* Sc2RuAlO6 [P4/mmm]: DFT-PBEsol volume 10.4 Å³ per atom
* RuSn2 [I4/mcm]: DFT-r2SCAN volume 19.5 Å³ per atom [measured: volume 19.37 Å³/atom (diffraction)]
* Co3PtGeSi3 [R3], -0.75% isotropic strain within the (11-20) plane: PET-OMat-S (machine-learned potential) volume 12.1 Å³ per atom
* In2GaSb3 [C2221]: PBE+D3 volume 33.7 Å³ per atom
* AlB7P8 [Pmm2]: r2SCAN+D3(BJ) volume 16.9 Å³ per atom
* CdZnO2 [R3m], +1% isotropic strain within the (11-20) plane: SevenNet-l3i5+D3(BJ) (machine-learned potential) volume 14.4 Å³ per atom
* HgZnS2 [R3m]: DFT-PBE volume 23.4 Å³ per atom
* CdZnSc4O8 [F-43m]: optB88-vdW volume 12.7 Å³ per atom
* Nb3HfO8 [Cmmm]: DFT-PBEsol volume 11.9 Å³ per atom
* BaFCl [F-43m]: DFT (LDA) volume 25.3 Å³ per atom [measured: BaFCl (P4/nmm): volume 23.25 Å³/atom (diffraction)]
* Cs2LiLaCl6 [P4/mmm], P4/mmm order with 67% unlike pairs: DFT-PBE volume 32.6 Å³ per atom
* BaZrNi10 [P6/mmm]: CHGNet 0.3.0 (machine-learned potential) volume 13.9 Å³ per atom